DFT results

With r²SCAN, we obtain for a (121)-oriented surface of Hf$_{3}$P in No. 86 a surface energy σ of 2.14 J/m².

Calculations on Cr5S8 in C2/m with r²SCAN, harmonic yield a r2SCAN frequency of the lowest optical mode at Γ (negative values denote imaginary frequencies) of 140 cm-1, an ω$_{max}$(Γ) (r2SCAN, no LO-TO splitting) of 368 cm-1, an ω$_{min}$ at cell-doubling q-points (r2SCAN, negative if imaginary) of 73 cm-1, a largest-magnitude imaginary frequency in the r2SCAN phonon spectrum (shown as negative, 0 if none) of 0 cm-1, an ω$_{max}$ (r2SCAN) of 375 cm-1 and a ⟨ω$_{ph}$⟩ (r2SCAN) of 248 cm-1.

With r²SCAN, we obtain for chalcopyrite MgSnAs$_{2}$ in No. 122 (temperature: 300) a c-axis lattice thermal conductivity at 300 K from the Boltzmann transport equation with r2SCAN of 14.45 W m-1 K-1.

Calculations on hexagonal gallium monophosphide with HSE yield a cell volume per atom of 20.4 Å³/atom. Experimentally, GaP (F-43m) has a volume of 20.24 Å³/atom (diffraction).

Calculations on Ba3CdNb2O9 in P-3m1 with r²SCAN yield a cell volume per atom of 14.6 Å³/atom.

Calculations on hafnium metal (Hf) in No. 229 with r²SCAN yield a magnetization M of 0.00 μ_B/atom.

With strained cells' stresses (r²SCAN+rVV10), we obtain for AgZnGaTe$_{3}$ in No. 8 a longitudinal modulus used as AMSET input of 76 GPa.

With r²SCAN+rVV10, we obtain for α-gallium(III) fluoride a magnetization M of 0.00 μ_B/atom.

Calculations on CuInSeS in No. 24 (temperature: 300) with HSE yield a lattice part of the thermal conductivity parallel to c at 300 K (Boltzmann transport theory, HSE06 hybrid DFT) of 5.74 W m-1 K-1.

With r²SCAN, we obtain for HfSb in No. 63 a volumetric mass density of 10.87 g/cm^3, a formation energy with respect to competing phases of -95 meV atom⁻¹, a cohesive energy per atom of 5.08 eV/atom and an electronic density of states at the Fermi level N(E$_{F}$) of 0.57 per eV per atom.

Calculations on LuMoO$_{4}$ in No. 88 with r²SCAN yield a maximum on-site magnetic moment of 0.45 μB, a saturation magnetization of 0.00 T and a magnetic energy difference ΔE = E$_{other}$ − E$_{FM}$ (lowest-energy other order) of -3 meV per magnetic atom.

Calculations on BiSc$_{3}$Te$_{2}$ in No. 71 with r²SCAN+D4 yield a ratio of the two largest principal plasma energies (smaller/larger) of 0.96 and a solar absorptance α$_{s}$ (flat surface) of 58 %.

With r²SCAN+D4, we obtain for Ac$_{2}$Ga$_{2}$Te in No. 166 a computed band gap of 0.00 eV.

With r²SCAN+rVV10, we obtain for the (001) surface of LaTeCl in P4/nmm a surface energy σ of 0.63 J/m².

Calculations on SrMg$_{2}$N$_{2}$ in No. 164 with HSE yield a computed smallest direct gap of 2.91 eV.

Calculations on lutetium orthoarsenate (LuAsO$_{4}$) in No. 141 with r²SCAN yield a ΔE$_{f}$ of -2.58 eV/atom.

Calculations on chalcopyrite zinc germanium diphosphide with a thermal average over PBEsol's bands (fitted to HSE06's, with spin-orbit coupling) yield an electron conductivity mass m*$_{c}$ of 0.38 m_0.

Calculations on Hf$_{3}$Zr$_{5}$N$_{8}$ in No. 166 with r²SCAN, Reuss's bound at 300 K yield a r2SCAN Reuss-averaged bulk modulus at 300 K of 258.6 GPa.

Calculations on SnGeO4 in I41md with r²SCAN+rVV10 yield a compression modulus of 225 GPa.

With r²SCAN+rVV10, we obtain for Ag$_{2}$GaBS$_{4}$ in No. 82 a magnetization M of 0.00 μ_B/atom.

With r²SCAN, with independent particles, we obtain for ScTa3N4 in Pm-3m an extinction coefficient k of the film at 365 nm of 1.69 and a film refractive index at 365 nm of 0.63.

With r²SCAN, we obtain for AgMg2GaS4 in Pmn21 (temperature: 300) a largest eigenvalue of κ$_{lat}$ (r2SCAN, phonon BTE, T = 300 K) of 2.89 W m-1 K-1, a Tr(κ$_{L}$)/3 of the isotopically pure material at 300 K (BTE, r2SCAN functional) of 2.77 W m-1 K-1, a four-phonon scattering fraction for heat-carrying modes at 300 K from the Boltzmann transport equation with r2SCAN of 17.5 %, a κ-weighted median phonon MFP (r2SCAN, BTE, 300 K) of 97.9 nm, a lattice contribution to the thermal conductivity along a at 300 K (Boltzmann transport, r2SCAN functional) of 2.89 W m-1 K-1 and a lattice contribution to the thermal conductivity along b at 300 K (Boltzmann transport, r2SCAN meta-GGA) of 2.54 W m-1 K-1.

Calculations on CaCdSn in P-62m with r²SCAN yield a volumetric mass density of 5.68 g/cm^3, a formation energy with respect to competing phases of 15 meV atom⁻¹, a cohesive energy per atom of 2.71 eV/atom and an electronic density of states at the Fermi level N(E$_{F}$) of 0.11 per eV per atom.

With r²SCAN, we obtain for Sc$_{3}$FeAl$_{3}$Ge$_{2}$ in No. 189 a cell volume per atom of 17.0 Å³/atom.

With r²SCAN, we obtain for lanthanum monogermanide (LaGe) in No. 63 a ΔE$_{f}$ of -0.94 eV/atom.

Calculations on Cr$_{5}$Se$_{6}$S$_{2}$ in No. 12 with r²SCAN yield a compression modulus of 58 GPa.

With r²SCAN, we obtain for a (010)-oriented surface of Ag$_{3}$AsSe$_{4}$ in No. 31 a surface energy σ of 0.14 J/m².

Calculations on SrTiN$_{2}$ in No. 129 with DD-r²SCANH with spin-orbit coupling yield a computed band gap of 2.12 eV. Measurements on it find a band gap of 1.63 eV (polycrystal, optical absorption edge).

With r²SCAN, we obtain for MnMoN$_{2}$ in No. 57 a volumetric mass density of 7.39 g/cm^3, a formation energy with respect to competing phases of 11 meV atom⁻¹ and a cohesive energy per atom of 5.24 eV/atom.

With r²SCAN, we obtain for LaAgSe$_{2}$ in No. 14 a shear elastic modulus of 24 GPa and a Young's modulus E of 63 GPa.

Calculations on Sr$_{2}$Pd$_{2}$Cd in No. 71 (spin-orbit: if heavy) with r²SCAN yield a minimum over directions of the phonon-limited resistivity ρ at 300 K (r2SCAN, with SOC correction if any) of 8.71 μΩ cm, a r2SCAN electrical resistivity anisotropy ratio (max/min, including any SOC correction) of 1.84, a Ziman resistivity ρ$_{e}$-ph at T = 77 K (r²SCAN plus SOC correction, if any) of 2.43 μΩ cm, a phonon-limited TCR at 300 K (r2SCAN, including any SOC correction) of 0.344 % per K, a τ$_{Drude}$(300 K) of 19.1 fs and an unscreened plasma frequency ω$_{p}$ from the r²SCAN functional of 4.69 eV.

With r²SCAN, we obtain for Zr3MnOs2 in P4/mmm a compression modulus of 137 GPa.